Simulation summary

CuAu-ordered Ga2AsSb (space group P-4m2) by PBEsol → mean atomic volume 26 Å³/atom
Zr2S3Se (space group P3m1) by LDA → directionally averaged hole effective mass (harmonic mean) 0.284 m₀
Ta3VO10 (space group Pm), at 8 GPa by PBEsol → maximum first-shell bond length around oxygen 2.146 Å, change in cell volume -4.190 %
CaMgTe2 (space group P3m1), +3.6% biaxial strain in the (0001) plane by PET-MAD-S 1.6 (machine-learned potential) → mean atomic volume 40 Å³/atom
HfZrO4 (space group P-4m2) by MACE-MPA-0 (machine-learned potential) → total-energy difference E − E(ordered Pmmn) -0.250 meV/atom
Sn2SiGeO8 (space group Pmmm), +1% biaxial strain in the (001) plane, other dimensions held by PET-OMat-S+D3(BJ) (machine-learned potential) → E_strained − E_unstrained 3.846 meV/atom, direction-averaged in-plane stress σip (positive for tension) 5.627 GPa
MnCoNi6 (space group P4/mmm), +3% uniaxial strain along [001] by PBE → mean ε_trans -0.999 %
Hg2Ge2N3Cl3 (space group R3) by PET-OMAD-S (machine-learned potential) → formation energy per atom 0.0 eV/atom
Nb4Zn3Al6Si3 (space group Pmm2) by PBEsol → mean atomic volume 15 Å³/atom
HfZrN2 (space group P-6m2) by PBE → density of states within about 0.2 eV of the Fermi energy 0.772 states/eV per atom, ⟨vF⟩ 2.977 10⁵ m/s
A-La2O3, +3% biaxial strain in the (0001) plane, other dimensions held by PBEsol → directionally averaged hole effective mass (harmonic mean) 1.771 m₀, E_strained − E_unstrained 27.60 meV/atom, direction-averaged in-plane stress σip (positive for tension) 8.850 GPa
KCuH3 (space group I4/mcm), +3% biaxial strain in the (001) plane, other dimensions held by PBE (remark: without LO-TO splitting) → highest-frequency Γ mode without LO–TO splitting 1564 cm-1
CsRbSnI6 (space group F-43m) by PBEsol → formation energy per atom -1.1 eV/atom
MnFeNi6 (space group P4/mmm) by PBE → lattice constant a 5.027 Å, lattice parameter c 3.561 Å, density 8.542 g/cm^3, mean NN distance 2.499 Å, minimum first-shell coordination distance d_min of Fe 2.503 Å, maximum first-shell bond length around iron 2.513 Å
Ni6BSi2 (space group P-62m), +1.6% biaxial strain in the (10-10) plane by LDA → mean atomic volume 10 Å³/atom; vs expt.: unstrained Ni6BSi2 (P-62m): volume 10.38 Å³/atom (diffraction)
ThCr2Si2-type SrPd2Sb2, +0.75% biaxial strain in the (001) plane by PET-MAD-S 1.6 (machine-learned potential) → mean atomic volume 24 Å³/atom
YScAlN3 (space group P3m1), -2.4% biaxial strain in the (10-10) plane, other dimensions held by PET-MAD-S 1.6 (machine-learned potential) → E_strained − E_unstrained 20.05 meV/atom, direction-averaged in-plane stress σip (positive for tension) -12.51 GPa
LiFePO4 (space group R-3), +1.5% biaxial strain in the (0001) plane by LDA+U (remark: not the ground state) → largest local spin magnetic moment μ_spin 3.720 Bohr magnetons; vs expt.: unstrained LiFePO4 (olivine, orthorhombic, Pnma): ordered moment 4.09 μB (for Fe, quoted from earlier work)
In3PAs2 (space group I-4m2) by GFN1-xTB (tight binding) → mean atomic volume 28 Å³/atom
HfTi3N4 (space group Pm-3m) by PBE → density of states within about 0.2 eV of the Fermi energy 0.432 states/eV per atom
WMo3Ru12 (space group Pmm2) by PET-OMat-S (machine-learned potential) → mean atomic volume 14 Å³/atom
MgZnCl4 (space group P-4m2) by r2SCAN+D3(BJ) → lattice constant a 3.758 Å, lattice parameter c 10.42 Å, density 2.611 g/cm^3, mean NN distance 2.307 Å, minimum first-shell coordination distance d_min of Zn 2.284 Å, maximum first-shell bond length around zinc 2.284 Å
CuTiO2 (space group R-3m) by WC → computed band gap Eg 0.0 eV
ScInO3 (space group R3c) by PBE → computed smallest valence-to-conduction band gap at the same k-point 2.932 eV